Calculated properties

Calculations on manganese fluorotitanate [#225] (+2% [111] uniaxial strain) with r2SCAN (remark: doubtful: two programs disagree under PBEsol) yield a frequency of the lowest Γ-point optical mode (negative values denote imaginary frequencies) of -36.80 cm⁻¹.
Calculations on Ti3Mo2WGe2Si [Amm2] with TPSS yield a DOS near E_F (about ±0.4 eV) of 0.755 states/eV per atom and a ΔH_mix relative to Ti₃Mo₃Ge₂Si (P6̄2m) and Ti₃W₃Ge₂Si (P6̄2m) of -0.873 meV per atom.
Calculations on Zn₂GeSiSb₄ [#82] with MACE-MPA-0 (machine-learned potential) yield a ΔE_f of 0.02 eV/atom.
Calculations on BaCu4As2 [R-3m] with PBEsol yield a DOS near E_F (about ±0.2 eV) of 0.296 states/eV per atom.
Calculations on Zn₄CdSe₄Te [#160] (under biaxial strain of -1.6% in the (112̄0) plane) with PBEsol yield a volume per atom of 24.0 Å3/atom.
Calculations on PbSn₂Ca₃S₆ [#12] with HSE06 (remark: doubtful: the gap is so narrow that the bands may be inverted) yield a harmonic average of the effective mass of holes over crystal directions of 0.052 m₀.
With CAM-B3LYP, we obtain for ZrLi₂K₂Se₄ [#21] a calculated band gap of 6.00 eV.
With HSE06, we obtain for Zn₃AuIr₂ [#65] (remark: without LO-TO splitting) a top zone-centre optical mode of 220 cm⁻¹.
Calculations on Co6N [P-31m] with HSE06 yield a calculated band gap of 0.00 eV.
Calculations on ZnBeS₂ [#156] with PBEsol yield a ΔE_f of -0.92 eV/atom.
Calculations on Al4PAs2Sb [R3m] with PET-OMAD-S (machine-learned potential) yield a volume per atom of 23.6 Å3/atom.
With MACE-MPA-0 (machine-learned potential), we obtain for hcp elemental cadmium (-2.25% [112̄0] uniaxial strain) a volume per atom of 22.9 Å3/atom. Experimentally, unstrained Cd (P63/mmc) has a volume of 21.59 Å³/atom (diffraction).
Calculations on MgAs₃P [#7] with PBEsol yield a volume per atom of 22.1 Å3/atom.
Calculations on Zn₄In₃Pd [#123] with r2SCAN yield a volume per atom of 18.5 Å3/atom.
Calculations on Al5As2Sb3 [R3m] with HSE06 yield a ΔE_f of -0.39 eV/atom.
With r2SCAN, we obtain for orthorhombic CsPbBr3 [Pnma] (-1.2% uniaxial strain along [100]) a calculated minimum direct energy gap of 3.383 eV.